Simulation summary

BaSn2SrZn2 (P-3m1, #164) | optB88-vdW | density of states within about 0.2 eV of the Fermi level 0.254 states/eV per atom
AuIr2Si2 (I4/mmm, #139), As at the Si position, 1 of 18 replaced | OFR2 | density of states within about 0.4 eV of the Fermi level 0.197 states/eV per atom
As6Mg4Rh7 (Im-3m, #229), neutral Rh vacancy (4-fold site), 34-atom simulation cell, with respect to the elemental phases | MACE-MPA-0 (machine-learned potential) | formation energy 1.3 eV
AlAs2In3Sb2 (Pmm2, #25), Sn at the As position (next to 4 In), 1 of 8 replaced | r2SCAN | lattice constant a 4.416 Å | lattice constant b 4.403 Å | lattice constant c 12.59 Å | mean distance from the doped site to its 4 nearest neighbours 2.772 Å | change in volume per atom 1.370 %
L12 ZrAl3 (Pm-3m) | EAM (force field) | volume 18 Å³/atom [experiment: ZrAl3 (I4/mmm): volume = 17.28 Å³/atom (diffraction)]
Al2Ga2In2SeTe5 (Cm, #8) | r²SCAN+D3(BJ) | electron effective mass 0.21 m_e
Ba5Cr5O14 (P-3m1, #164), Ta at the Cr position (site 3 of 3), 1 of 5 replaced | r2SCAN (remark: not the ground state) | calculated gap between filled and empty levels 1.404 eV
(0001)-oriented hexagonal BiK3 surface (P6_3/mmc, #194), film thickness 16.3 Å | PBEsol | electron affinity 2.2 eV
BaO9Ru3Sr2 (R3m, #160) | MS1 (remark: doubtful: it includes the strain energy of another functional's geometry) | formation energy -1.9 eV/atom
Au5Cu7 (C2/m, #12), neutral O interstitial, 36-atom supercell, Au-rich conditions | BEEF-vdW (remark: doubtful: it includes the strain energy of another functional's geometry) | formation energy 0.3 eV
La5As4Sb (Immm), neutral As vacancy (site 2 of 2), 50-atom cell, from the pure elements | PBEsol | formation energy 3.0 eV
AuNiPd2 (P4/mmm, #123) | PBEsol | longitudinal speed of sound in a polycrystal 4.475 km/s | transverse speed of sound in a polycrystal 2.063 km/s | elastic Debye temperature 285.8 K
(100)-oriented InPdZr6 surface (I4/mmm, #139), film thickness 6.6 Å | HSE06 | density of states within about 0.2 eV of the Fermi level 1.109 states/eV per atom
(101)-oriented Si3VW4 surface (I4/mcm, #140), film thickness 6.4 Å | PBEsol | density of states within about 0.2 eV of the Fermi level 0.779 states/eV per atom
Ag2GeSiSr (I4mm, #107), Al at the Si position, 1 of 5 replaced | optB88-vdW | density of states within about 0.4 eV of the Fermi level 0.339 states/eV per atom
MoSSe7W2Zr (Pm, #6) | HSE06+D3(BJ) | calculated band gap 0.0 eV
MnSe4Y2 (I4_1/amd, #141), Ga at the Mn position, 1 of 4 replaced | PBEsol+DMFT | largest lasting moment of a d shell in the paramagnet 4.810 μB | largest instantaneous moment of a d shell 4.830 μB
AsH2InO5 (P-1, #2), Cd at the In position, 1 of 4 replaced | GW (G0W0@r²SCAN) (remark: doubtful) | calculated widest gap near the Fermi level 2.831 eV
I2La2O8Sb3Y (I4mm, #107) | SevenNet-l3i5 (machine-learned potential) | bulk modulus 54 GPa
(110)-oriented FeLuNO surface (P4/mmm, #123), film thickness 9.2 Å | PBEsol | surface energy 0.8 J/m2
AgY4 (I4/mmm, #139), neutral Ag interstitial, 25-atom supercell, Ag-rich conditions | MS-B86bl (remark: doubtful: it includes the strain energy of another functional's geometry) | formation energy 0.4 eV
AlNaSe2 (I-42d, #122), Cl at the Se position, 1 of 16 replaced | LDA (remark: doubtful: the moment doesn't fit the electron count, so bands are partly filled on this k-mesh) | net spin moment of the cell 0.749 μB | largest spin moment on one atom 0.065 μB
(0001)-oriented Br6Cs2Ta surface (P-3m1, #164), film thickness 18.8 Å | MS0 | surface energy 0.0 J/m2
Hf5Te4 (I4/m, #87), P at the Te position, 1 of 12 replaced | MACE-MPA-0 (machine-learned potential) | substitution energy -0.6 eV
CdCl2-type Cl2Co (R-3m, #166), free-standing 2D crystal, 3-layer-thick film | r²SCAN+SOC | largest spin moment on one atom 2.625 μB | largest orbital moment on one atom, in size 0.084 μB
Ni6ZnSn (P-6m2), neutral Zn-on-Ni antisite (site 2 of 2), 24-atom cell | r²SCAN+rVV10 | density of states within about 0.4 eV of the Fermi level 0.852 states/eV per atom | largest spin moment on one atom 0.244 μB
Sr4SbAsBr2 (I-4m2) | PBEsol | volume 33 Å³/atom
CaLa3O12Ti4 (Pm, #6), neutral O vacancy (site 6 of 8), 40-site supercell | TASK | density of states within about 0.4 eV of the Fermi level 0.404 states/eV per atom
(001)-oriented Cu3Ti-type Cu3Sn surface, film thickness 9.6 Å | PBEsol | work function 4.4 eV
Pt2TiZn2 (C2/m, #12) | HSE06 (remark: doubtful: it includes the strain energy of another functional's geometry) | formation energy -0.7 eV/atom
AgCu6In (P-6m2), neutral Cu vacancy (site 1 of 2), 24-atom cell, from the pure elements | HSE06 (remark: doubtful: it includes the strain energy of another functional's geometry) | formation energy 0.7 eV
Mg6CuGa2 (P-62m), neutral Ga-on-Mg antisite (12-fold site), 27-atom cell, from the pure elements | PBEsol | formation energy -0.2 eV